| Compound | Symmetry | System | measured | Functional | Result |
|---|---|---|---|---|---|
| trigonal Hf₆N₂O | P3̄1m, no. 162 | same cell size and shape as Ti₆N₂O | - | DFT-PBEsol | resistivity from phonons at 300 K (in the basal plane) 38.37 μΩ cm; resistivity from phonons at 300 K (along c) 29.91 μΩ cm; electron-phonon coupling constant λ 0.601; electrons' mean free path at 300 K 3.509 nm |
| rhombohedral BiNa₂O₆Ta | R3, no. 146 | +1.6% isotropic strain within the (101̄0) plane | - | DD-r2SCANH | calculated band gap 3.00 eV |
| BaSrW2O8 | I-4 | - | - | DFT-PBEsol | static permittivity 9.5 |
| AgAlS2 | R3m | - | AgAlS2 (chalcopyrite, I-42d): density 3.94 g/cm³ | DFT-r2SCAN | density 4.490 g/cm³; mean distance to the nearest neighbour 2.406 Å; lattice constant a 3.513 Å; lattice constant c 20.65 Å; shortest distance from Ag to another atom 2.408 Å |
| Ca2As3PN8 | P1 | - | - | DFT-r2SCAN | static permittivity 11.1 |
| tetragonal CuPtW₂ | P4/mmm, no. 123 | - | - | PET-MAD-S 1.6 (machine-learned potential) | volume 14.6 Å³ per atom |
| xenotime O₄PY | - | - | volume 11.87 Å³/atom (diffraction) | DFT-PBEsol | volume 11.9 Å³ per atom |
| ZnMoO4 | P2/c | +1.5% uniaxial strain along [001] | - | DFT-PBEsol | lowest optical phonon at the zone centre (negative if imaginary) 88.96 cm⁻¹ |